DFT-HSE06 run on triclinic AgAuGa2Te8 in P-1, #2 (remark: doubtful: it relaxed to a cell whose proportions differ from the given one's by over 8%) finished: calculated lowest direct band-gap energy E_dir = 0.392 eV
TASK run on tetragonal SrCa2NP in P4/mmm, #123 finished: calculated lowest direct band-gap energy E_dir = 1.566 eV
DFT-HSE06 run on Li2CsICl2 in I-42m finished: calculated lowest direct band-gap energy E_dir = 5.624 eV
HSE06@PBE run on MgIn2S4 in P63mc, -0.5% uniaxial strain along [1-100] finished: calculated lowest direct band-gap energy E_dir = 1.578 eV
HSEsol run on triclinic PdSe2Br6 in P-1, #2 finished: calculated lowest direct band-gap energy E_dir = 2.377 eV, orientationally averaged effective hole mass (harmonic average) = 1.363 m_e
DD-RSH-CAM run on rock-salt KBr, +1.5% [111] uniaxial strain finished: calculated lowest direct band-gap energy E_dir = 7.611 eV; vs lab value: unstrained KBr (Fm-3m): band gap = 7.4 eV
MS0 run on triclinic Fe2Si8As3P5 in P1, #1, 42% unlike-species pairs, P1 ordering finished: calculated lowest direct band-gap energy E_dir = 1.545 eV
HSE12s run on HfTi2S6 in C2/m, on the lattice of HfZr2S6 finished: calculated lowest direct band-gap energy E_dir = 1.360 eV
HSEsol+SOC run on CaSiCl6 in Fm-3m finished: calculated lowest direct band-gap energy E_dir = 3.648 eV
WC run on monoclinic SnS in P2_1/m, #11, under biaxial strain of +3% in the (010) plane finished: calculated lowest direct band-gap energy E_dir = 1.021 eV; vs lab value: unstrained SnS (orthorhombic, Pnma): smallest direct gap = 1.3 eV
DFT-HSE06 run on cubic WPbO4 in P2_13, #198, in the WSnO4 lattice finished: calculated lowest direct band-gap energy E_dir = 5.682 eV; vs lab value: unstrained WPbO4 (I41/a): optical gap = 3.8 eV (Urbach fit of room-temperature absorption edge)
GW (G0W0 from PBE) run on ZrPtS4 in P2/m finished: calculated lowest direct band-gap energy E_dir = 1.654 eV